DFT results

Formula  Space group  Case  Functional  Remark  Theoretical energy gap [eV]  experiment
K2 O6 Ti1 Zr1  Cm, #8  uniaxial strain ε = -0.8% along [100]  r²SCAN+rVV10  -  2.7  -
tetragonal SiS2  I-42d  +2.4% shear strain between [110] and [001]  r²SCAN+D3(BJ)-ATM  -  3.4  -
C14H8S2  P21/c  at 4 GPa  MGGAC  -  2.6  -
PdNb2S6  C2/m  -1% uniaxial strain along [010]  rev-vdW-DF2  -  0.0  -
Cu2 Se3  R-3m, #166  lattice fixed to that of Cu2Te3  HSE06+D3(BJ)  -  0.0  -
Be1 Cd1 Hg4 Te8 Zn2  Cm, #8  external pressure of 2 GPa  r²SCAN0  -  1.7  -
krypton difluoride  I4/mmm, #139  external pressure of 4 GPa  optPBE-vdW  -  2.8  -
Pd6 Se1  R-3m, #166  -  SCAN  -  0.0  -
β-silver gallium oxide  -  -1% (100) biaxial strain  hybrid DFT (HSE06)  -  1.8  unstrained AgGaO2 (Pna21): band gap 2.2 eV (powder)
indium sesquioxide  Cmc2_1, #36  -  DFT (PBEsol)  -  1.2  In2O3 (Ia-3): optical gap 3.7 eV (roughly, the onset of strong absorption, above a weak onset, at an unstated temperature)
Ag1 Al4 Ni2  R3m, #160  lattice fixed to that of Ni2CuAl4  r²SCAN+rVV10  -  0.0  -
ordered Cd0.5Hg0.5S  P2_1/m, #11  -  DFT (LDA)  -  0.5  -
Zr6GeSb2  P-62m  P-62m order with 42% unlike pairs  hybrid DFT (HSE06)  -  0.0  -
W2Mo2S5Te3  P3m1  -0.8% uniaxial strain along [11-20]  PBE0-1/3  -  1.6  -
LaGaAsBi  C2221  -  hybrid DFT (HSE06)  -  0.0  -
CuWS4  P2/c  at 2 GPa  hybrid DFT (HSE06)  -  0.0  -
Mn3Ni  P-4m2  -  PBEsol+DMFT  -  0.0  -
Al1 Ga1 Ir2 Mn2 Ti2  P-4m2, #115  lattice fixed to that of Ti2Mn2Co2GaAl  DFT (LDA)  -  0.0  -
Al2 B2 P3 Sb1  Cm, #8  -  hybrid DFT (HSE06)  -  1.1  -
inverse Heusler Mn2CoAl  F-43m, #216  strained +1.8% in shear between [110] and [001]  hybrid DFT (HSE06)  doubtful  0.0  -
S3 Se3 Sn4 Zn2  C2/m, #12  -  DFT (r2SCAN)  -  0.0  -
Rb2PtF6  P-3m1  -  HSE06@PBE  -  4.8  -
Nb1 Se3 Te1 Zr1  Pm, #6  -3% (001) biaxial strain  r²SCAN+rVV10  -  0.0  -
Te8 Ti1 W1 Zr2  C2/m, #12  -4.5% (100) biaxial strain  r²SCAN+rVV10  -  0.0  -